compound & space group & system & lab value & functional & remark & volume [Å³/atom] \\
\hline
ordered Mg$_{0.25}$Hg$_{0.75}$S$_{0.5}$Te$_{0.5}$ & Pm, no. 6 & (001) plane strained biaxially by -0.8% & - & PBEsol & - & 28.9 \\
Hg$_{4}$Be$_{3}$Se$_{2}$Te$_{5}$ & R3m, no. 160 & - & - & HSE06 & - & 27.9 \\
ordered Zn$_{0.5}$Cd$_{0.5}$O & I$\bar{4}$2d, no. 122 & P = 12 GPa & - & r2SCAN+rVV10 & - & 11.5 \\
Nb$_{4}$TaCN$_{4}$ & P$\bar{6}$m2, no. 187 & - & - & rSCAN & - & 11.1 \\
Ga5SbAs4 & I-4 & - & - & r2SCAN+SOC & - & 23.9 \\
ZrTa$_{3}$Ge$_{2}$ & Fmm2, no. 42 & - & - & PBEsol & - & 17.1 \\
PbCdSn$_{2}$Se$_{4}$ & Pmmm, no. 47 & - & - & r2SCAN+rVV10 & - & 26.3 \\
YNbSi & P4/nmm & - & - & r2SCAN & - & 20.8 \\
TaW$_{3}$ & Immm, no. 71 & (001) plane strained biaxially by +2% & - & r2SCAN & - & 16.7 \\
BaYSe$_{2}$F & P4/mmm, no. 123 & (001) plane strained biaxially by -3% & - & r2SCAN+D3(BJ) & - & 25.4 \\
WNi6Zn & P4/mmm & +2% biaxial strain in the (001) plane & - & r2SCAN+rVV10 & - & 11.3 \\
HgO & P63mc & - & HgO (Imm2): volume 16.13 Å³/atom (diffraction) & HSE06 & doubtful: it relaxed to a cell whose proportions differ from the given one's by over 8% & 17.5 \\
WPt$_{2}$Cu & P4/mmm, no. 123 & (100) plane strained biaxially by -1.5% & - & TM & - & 14.0 \\
Mg$_{2}$SiO$_{4}$ (magnesium orthosilicate) & P$\bar{3}$m1, no. 164 & under uniaxial strain of +2.4% in the [1$\bar{1}$00] direction & unstrained Mg2SiO4 (Pnma): volume 10.37 Å³/atom (diffraction) & r2SCAN & - & 10.5 \\
ZrCu$_{2}$Sn & Fm$\bar{3}$m, no. 225 & - & - & PBEsol+SOC & - & 16.1 \\
Nb$_{2}$VCN$_{2}$ & Cm, no. 8 & - & - & PET-OMat-S (machine-learned potential) & - & 10.5 \\
ordered HgSn$_{0.5}$Ge$_{0.5}$Sb$_{2}$ & I$\bar{4}$, no. 82 & - & - & r2SCAN & - & 33.2 \\
SrCuH$_{4}$ & I4/mcm, no. 140 & - & - & PBEsol & - & 11.6 \\
In$_{3}$Al$_{2}$N$_{3}$P$_{2}$ & R3m, no. 160 & - & - & r2SCAN & - & 17.1 \\
Ni$_{2}$AuAg & Fm$\bar{3}$m, no. 225 & - & - & GAM & - & 14.9 \\
ordered Ta$_{1.5}$Nb$_{0.5}$W & P4/mmm, no. 123 & - & - & MS-PBEl & - & 17.0 \\
B$_{2}$Al$_{2}$NAsP$_{2}$ & C2, no. 5 & - & - & HISS & - & 13.5 \\
C (carbon) & Fd$\bar{3}$m, no. 227 & under uniaxial strain of -2.4% in the [111] direction & unstrained C (Fd-3m): volume 5.67 Å³/atom (diffraction) & PBEsol & - & 5.5 \\
ordered Sc$_{0.75}$In$_{0.25}$N & C2/m, no. 12 & - & - & r2SCAN & - & 11.7 \\